Calculated properties

When the cerium ruthenium antimonide CeRu4Sb12 (Im-3) is calculated with r²SCAN+D4, the polycrystalline shear modulus G is 60.4 GPa, the tensile modulus (isotropic) is 152 GPa, the isotropic Poisson ratio ν is 0.262, the elastic tensor component C<sub>11</sub> is 216 GPa, the elastic tensor component C<sub>12</sub> is 51.9 GPa and the elastic tensor component C<sub>13</sub> is 51.9 GPa. In the lab, it shows a C11 of 155 GPa (filled skutterudite, single crystal, 4.2 K, ultrasonic phase comparison). We ran r2SCAN meta-GGA on BaSrTi2O6 (Fm-3m) and found that its V/N is 12.4 A^3/atom. When monazite NdPO<sub>4</sub> is calculated with HSEsol, the static ε<sub>r</sub> is 10.4. Measurements on it find a static permittivity of 10.3 (ceramic, microwave frequency). When rock-salt KCl (Fm-3m) is calculated with PET-OMAD, harmonic, on a structure that the potential relaxed and DFT didn't (remark: without LO-TO splitting), the highest optical phonon frequency at Γ is 136 cm-1. As measured, it has a highest zone-centre phonon of 145.4 cm⁻¹. We ran r2SCAN meta-GGA on chalcopyrite TlCuSe<sub>2</sub> and found that its formation enthalpy is -0.30 eV atom⁻¹. Experimentally, TlCuSe2 (I-42d) has a formation enthalpy of -97.22 kJ/mol (298 K, EMF with liquid electrolyte). We ran HSEsol on spinel CdCr<sub>2</sub>S<sub>4</sub> (Fd-3m, #227) and found that its V/N is 18.8 A^3/atom. Experimentally, it has a volume of 19.05 Å³/atom (diffraction). When AuSe (C2/m, #12) is calculated with optB88-vdW, the unit-cell parameter a is 8.252 angstrom, the b lattice parameter is 3.761 angstrom, the lattice parameter c is 6.500 angstrom and the β angle is 106.80 degrees. Experimentally, it has a = 8.363 Å (powder X-ray diffraction, on the paper's own axes). We ran r²SCANh on CePO<sub>4</sub> (P2<sub>1</sub>/c, #14) and found that its bulk modulus B is 122 GPa. Measurements on it find a bulk modulus of 121 GPa (polycrystal). We ran LAK on orthorhombic PtSi and found that its unit-cell parameter a is 5.702 angstrom, its b lattice parameter is 3.606 angstrom and its lattice parameter c is 6.008 angstrom. When it is measured, a = 5.93 Å (oP8, on the paper's own axes). When α-B<sub>6</sub>O is calculated with HSE06+D3, the V/N is 7.1 A^3/atom. Measurements on it find a volume of 7.37 Å³/atom (diffraction). We ran B3LYP on R-phase BiFeO<sub>3</sub> (remark: in its own antiferromagnetic order) and found that its magnetic moment per atom is 0.00 μ_B/atom. When BiFeO3 (perovskite) is measured, the saturation moment per atom is 0.01 μB (in a saturating field, 5 K, weak ferromagnetism of canted antiferromagnet, epitaxial film, SQUID magnetometry). We ran PBE0 on KAsSe<sub>2</sub> (Cc, #9) (geometry optimized at the r²SCAN+rVV10 level) and found that its calculated direct band gap is 3.07 eV. When hexagonal MnPtGa is calculated with BEEF-vdW, the formation enthalpy is -0.48 eV atom⁻¹. When Tl<sub>3</sub>PS<sub>4</sub> (Pnma, #62) is calculated with GGA-PBEsol, the unit-cell parameter a is 8.733 angstrom, the b lattice parameter is 10.641 angstrom and the lattice parameter c is 8.947 angstrom. Measurements on Tl3PS4 (Pnma) find a = 8.733, b = 10.849, c = 8.959 Å (diffraction, on the paper's own axes). When GdFeO3 (Pnma) is calculated with vdW-DF3-opt2, the bulk modulus B is 175 GPa. In experiments on it, the bulk modulus is 182 GPa (GdFeO3-type perovskite, isothermal, from high-pressure compression). When GdAgGe (P-62m) is calculated with r²SCANh (remark: in its own antiferromagnetic order), the magnetic moment per atom is 0.00 μ_B/atom. When CdP<sub>4</sub> (P2<sub>1</sub>/c, #14) (with r2SCAN cell and atomic positions) is calculated with r²SCAN0, the calculated direct band gap is 1.96 eV. When CdP4 (P21/c) is measured, the band gap is 1.15 eV (monoclinic, polycrystal, thermal gap from electrical measurements, resistivity and Hall constant). We ran r²SCAN0 on Li2ZnSnSe4 (Pc) (on the r2SCAN structure) and found that its calculated energy band gap is 3.48 eV. Experiment gives Li2ZnSnSe4 (Pc) a band gap of 2.0 eV (powder, diffuse reflectance). When Rb<sub>2</sub>CO<sub>3</sub> (P2<sub>1</sub>/c, #14) is calculated with HSEsol, the calculated energy band gap is 5.16 eV. We ran PBE+D3 on CsBi<sub>3</sub>Se<sub>5</sub> (Pnma, #62) and found that its calculated direct band gap is 1.10 eV. We ran HSE06 hybrid DFT on Ca12Al14O33 (I-4) and found that its unit-cell parameter a is 12.007 angstrom and its lattice parameter c is 11.906 angstrom. We ran SCAN on Na<sub>2</sub>SiO<sub>3</sub> (Cmc2<sub>1</sub>, #36) and found that its formation enthalpy is -2.58 eV atom⁻¹. Measurements on Na2SiO3 (Cmc21) find a formation enthalpy of -1600 kJ/mol (298 K, Kubaschewski's thermochemical tables). When PdPb<sub>2</sub> (I4/mcm, #140) is calculated with DFT-LDA, the unit-cell parameter a is 6.801 angstrom and the lattice parameter c is 5.759 angstrom. Measurements on it find a = 6.84, c = 5.82 Å (CuAl2 type (C16)). We ran r²SCAN+U on Ba<sub>3</sub>Cr<sub>2</sub>O<sub>8</sub> (R-3m, #166) and found that its magnetic moment per atom is 0.15 μ_B/atom. When pretulite (ScPO<sub>4</sub>) is calculated with PBE0, the unit-cell parameter a is 6.598 angstrom and the lattice parameter c is 5.778 angstrom. Measurements on it find a = 6.578, c = 5.79 Å (tetragonal). When Ba6BiB3S12 (P21/c) is calculated with GGA-PBEsol, the V/N is 24.6 A^3/atom. In experiments on Ba6BiB3S12 (P21/c), the volume is 25.68 Å³/atom (293 K, diffraction). When PtHg<sub>2</sub> (P4/mmm, #123) is calculated with MS2, the formation enthalpy is -0.12 eV atom⁻¹. Experiment gives it a formation enthalpy of -44.4 kJ/mol (quoted). We ran rev-vdW-DF2 on Bi<sub>2</sub>Hg<sub>3</sub>S<sub>2</sub>Cl<sub>8</sub> (C2/m, #12) and found that its V/N is 26.9 A^3/atom. Measurements on it find a volume of 26.40 Å³/atom (293 K, diffraction). When rock-salt EuTe is calculated with vdW-DF2, the longitudinal sound velocity is 3.14 km/s, the transverse sound velocity is 1.88 km/s and the T<sub>Debye</sub> is 181 K. Experimentally, EuTe (Fm-3m) has a Debye temperature of 140 K (calorimetric, specific heat). We ran HSE06+D3 on In4Se3 (Pnnm) and found that its calculated direct band gap is 0.58 eV. Experimentally, it has a band gap of 0.65 eV. We ran r2SCAN meta-GGA on C49 ZrSi<sub>2</sub> and found that its formation enthalpy is -0.66 eV atom⁻¹. Experiment gives it a formation enthalpy of -159.4 kJ/mol (orthorhombic, 298 K). When antifluorite Li2S (Fm-3m) is calculated with rev-vdW-DF2, the unit-cell parameter a is 5.679 angstrom. When it is measured, a = 5.72 Å (cF12).